TiPtS₂Se₂ (#164), -2.25% (112̄0) biaxial strain by r2SCAN+rVV10 -> volume 20.1 Å³/atom
BaPdRhGe₂ (#22), under 1 GPa pressure by GGA-PBEsol -> volume 20.7 Å³/atom
TaWRuNi5 (Amm2) by GGA-PBEsol -> volume 12.1 Å³/atom
Zr₈W (#139), -1% (001) biaxial strain by GGA-PBEsol -> volume 21.0 Å³/atom
Ti5RuFe4 (P4/mmm), +2.4% uniaxial strain along [110] by r²SCAN -> volume 13.2 Å³/atom
Ru₄Cu (#71), -2.4% (001) biaxial strain by GGA-PBEsol -> volume 12.7 Å³/atom
PtMn (#123), uniaxial strain ε = +1.5% along [100] by HISS -> volume 15.5 Å³/atom; vs experiment: unstrained PtMn (P4/mmm): volume = 14.66 Å³/atom (diffraction)
In2Ga2PSb3 (P3m1) by GGA-PBEsol -> volume 29.3 Å³/atom